Computed values

We ran PET-OMat-S (machine-learned potential) on ZrPtS$_{2}$Se$_{2}$ (P3m1) (remark: doubtful: it includes the strain energy of another functional's geometry) and found that its formation energy is -0.96 eV/atom.

When BeZnO$_{2}$ (P3m1) (+1.5% (0001) biaxial strain) is calculated with GW (G0W0@PBE), the calculated minimum direct band gap is 4.107 eV.

In the lab, SiO2 (P3221) shows a volume of 12.58 Å³/atom (298 K, diffraction). We ran PET-OMAD-S (machine-learned potential) on α-quartz silicon(IV) oxide and found that its volume per atom is 12.9 Å^3/atom.

We ran PBEsol+D3(BJ) on Al2AsSb (R3m) and found that its calculated E$_{g}$ is 0.57 eV.